Simulation summary

Crystal  Space group  Case  experiment  Functional  Volume [Å³/atom]
Ga3Ru2Sr  P6/mmm  -  -  OFR2  18
VSrF6  R-3m  +1% isotropic strain within the (11-20) plane  -  SevenNet-l3i5+D3(BJ) (machine-learned potential)  13
PtPd3Fe4  C222  -  -  r2SCAN  14
B2 CoGa  Pm-3m  +3% biaxial strain in the (111) plane  unstrained CoGa (Pm-3m): volume 11.92 Å³/atom (diffraction)  MACE-MPA-0 (machine-learned potential)  12